Within MACE-MPA-0 (machine-learned potential), TiAl [P-6m2] is found to have a lowest q = 0 optical phonon frequency ν<sub>opt</sub> (minus sign if imaginary) of 155.9 cm⁻¹.
Sc2TiNbAg4 [Pmm2, orthorhombic] was studied in PET-OMat-S (machine-learned potential), where its lowest q = 0 optical phonon frequency ν<sub>opt</sub> (minus sign if imaginary) equals 51.61 cm⁻¹.
Au<sub>3</sub>Ag<sub>2</sub>Cu<sub>2</sub>Sn<sub>2</sub> [P3m1] was studied in MACE-MPA-0 (machine-learned potential), where its lowest q = 0 optical phonon frequency ν<sub>opt</sub> (minus sign if imaginary) equals 22.54 cm⁻¹.
Within PET-OMat-S (machine-learned potential), TaNi2 [I4/mmm] is found to have a lowest q = 0 optical phonon frequency ν<sub>opt</sub> (minus sign if imaginary) of 165.6 cm⁻¹.
Within MACE-MPA-0 (machine-learned potential), CoNi<sub>2</sub>Cu<sub>4</sub> [Imm2] is found to have a lowest q = 0 optical phonon frequency ν<sub>opt</sub> (minus sign if imaginary) of 70.71 cm⁻¹.
Within SevenNet-0 (machine-learned potential), CaPd5 [P6/mmm] (+1.6% biaxial strain in the (0001) plane) is found to have a lowest q = 0 optical phonon frequency ν<sub>opt</sub> (minus sign if imaginary) of -38.62 cm⁻¹.
GaAlPSb [Pmm2] was studied in rev-vdW-DF2, where its lowest q = 0 optical phonon frequency ν<sub>opt</sub> (minus sign if imaginary) equals 72.44 cm⁻¹.
Within GGA-PBEsol, a two-dimensional structure of BiSbSTe<sub>2</sub> is found to have a lowest q = 0 optical phonon frequency ν<sub>opt</sub> (minus sign if imaginary) of 41.17 cm⁻¹.
Within SevenNet-0 (machine-learned potential), HfNiTi<sub>2</sub>Si<sub>4</sub> [P4/mmm] (remark: doubtful: it relaxed to a cell whose proportions differ from the given one's by over 8%) is found to have a lowest q = 0 optical phonon frequency ν<sub>opt</sub> (minus sign if imaginary) of -131.3 cm⁻¹.
Within r²SCAN, rosiaite (PbSb<sub>2</sub>O<sub>6</sub>) (+2.4% biaxial strain in the (10-10) plane) is found to have a lowest q = 0 optical phonon frequency ν<sub>opt</sub> (minus sign if imaginary) of 53.50 cm⁻¹, a one-third of the trace of the high-frequency dielectric tensor of 4.050 and a direction-averaged n(0) of 2.012. Measurements on unstrained PbSb2O6 (P-31m) find a refractive index of 2.092 (at 589 nm, in the basal plane, immersion in Cargille liquids).
Within GGA-PBE, Heusler YAu<sub>2</sub>In [Fm-3m] is found to have a lowest q = 0 optical phonon frequency ν<sub>opt</sub> (minus sign if imaginary) of 66.15 cm⁻¹.
Within AM05, CaH<sub>2</sub> [Fm-3m] (at 1.5 GPa) is found to have a lowest q = 0 optical phonon frequency ν<sub>opt</sub> (minus sign if imaginary) of 708.5 cm⁻¹.
Within MACE-MPA-0 (machine-learned potential), CaZn<sub>6</sub>O<sub>7</sub> [Imm2] is found to have a lowest q = 0 optical phonon frequency ν<sub>opt</sub> (minus sign if imaginary) of 53.41 cm⁻¹.
Within GFN1-xTB (tight binding), ordered Sn<sub>0.375</sub>Si<sub>0.625</sub> [P-43m] is found to have a lowest q = 0 optical phonon frequency ν<sub>opt</sub> (minus sign if imaginary) of 29.82 cm⁻¹.
Within SevenNet-l3i5+D3(BJ) (machine-learned potential), ordered GaTe<sub>0.25</sub>Se<sub>0.75</sub> [P3m1] (-1.2% uniaxial strain along [11-20]) is found to have a lowest q = 0 optical phonon frequency ν<sub>opt</sub> (minus sign if imaginary) of 14.47 cm⁻¹.
Within optB88-vdW, SnHgSeTe [R3m] is found to have a lowest q = 0 optical phonon frequency ν<sub>opt</sub> (minus sign if imaginary) of 54.81 cm⁻¹.
Within SevenNet-0 (machine-learned potential), YZnTlC2 [P-4m2] is found to have a lowest q = 0 optical phonon frequency ν<sub>opt</sub> (minus sign if imaginary) of -41.14 cm⁻¹.
Within r²SCAN, Al<sub>2</sub>NP [P-4m2] (+2.4% biaxial strain in the (110) plane) is found to have a lowest q = 0 optical phonon frequency ν<sub>opt</sub> (minus sign if imaginary) of 215.8 cm⁻¹.
Within PET-OMat-S (machine-learned potential), NiB [P6<sub>3</sub>/mmc] (+1% biaxial strain in the (0001) plane) is found to have a lowest q = 0 optical phonon frequency ν<sub>opt</sub> (minus sign if imaginary) of 193.8 cm⁻¹.
Within GFN1-xTB (tight binding), ordered Si<sub>0.5</sub>Ge<sub>0.5</sub> [Ama2] (+1% uniaxial strain along [010]) is found to have a lowest q = 0 optical phonon frequency ν<sub>opt</sub> (minus sign if imaginary) of 60.01 cm⁻¹.
LuYOsMg [F-43m] was studied in GGA-PBEsol, where its lowest q = 0 optical phonon frequency ν<sub>opt</sub> (minus sign if imaginary) equals 91.21 cm⁻¹.
Within GGA-PBEsol, InAl7 [P4/mmm] is found to have a lowest q = 0 optical phonon frequency ν<sub>opt</sub> (minus sign if imaginary) of 92.54 cm⁻¹.
Within GGA-PBEsol, AuCuInBi [P3m1] is found to have a lowest q = 0 optical phonon frequency ν<sub>opt</sub> (minus sign if imaginary) of 79.17 cm⁻¹.
Within PET-OMAD-S (machine-learned potential), TaWMoN<sub>3</sub> [P3m1] is found to have a lowest q = 0 optical phonon frequency ν<sub>opt</sub> (minus sign if imaginary) of 97.63 cm⁻¹.